Simulation summary

Formula	Space group	System	Functional	Cell volume per atom [Å^3/atom]	lab value
L10 RhV	-	-	SCAN+rVV10	13	volume = 13.58 Å³/atom (diffraction)
RhLaBC	P4/nmm, #129	-	DFT-r2SCAN	15	-
Rh₅Mn	Cmmm, #65	-	MACE-MPA-0 (machine-learned potential)	14	-
GaLaSe₂	Pmn2₁, #31	-	MACE-MPA-0 (machine-learned potential)	25	-
BaWNiAs2	I-4m2	-	SevenNet-0 (machine-learned potential)	22	-
In₃OsHf₂	P6₃/mmc, #194	-	DFT-HSE06	20	-
Al₂PdNiTc₂Ti₂	P4̄m2, #115	1 + 1 superlattice	DFT-r2SCAN	14	-
Cs₄Cd₄P₂BiSb	P4mm, #99	1 + 1 superlattice	DFT-PBEsol	32	-